- Ge5Sn3C6 (space group Cm): HSE06 volume 16.2 Å³ per atom
- K6OTe2 (space group Fm-3m, cubic): DD-RSH-CAM calculated band gap 2.98 eV
- Ni2PdVGe2 (space group P4mm, tetragonal), at a pressure of 5 GPa: r²SCAN+SOC density of states within about 0.2 eV of the Fermi level 0.833 states/eV per atom
- SnGaAlI6 (space group R3, rhombohedral), +1% [1-100] uniaxial strain, lateral dimensions fixed: r²SCAN50 calculated smallest direct gap 5.038 eV
- ZnCd2Se3 (space group I-4m2, tetragonal), at a pressure of 3 GPa: r²SCAN0 calculated smallest direct gap 2.749 eV [experiment: ZnCd2Se3 (alloy, P63mc) at ambient pressure: band gap = 1.99 eV (295 K, photoluminescence)]
- MoTi2NbB4 (space group Amm2, orthorhombic), at the lattice parameters of NbW2MoB4: PBEsol electron-phonon coupling constant λ 0.222, electrons' mean free path at 300 K 11.98 nm
- gray Se, (10-10) in-plane biaxial strain of -3%: HSE06+D3(BJ) calculated band gap 1.61 eV [experiment: unstrained Se (P3121): band gap = 1.74 eV]
- ilmenite-type ZnGeO3, (0001) in-plane biaxial strain of +2.4%: DSH calculated band gap 5.17 eV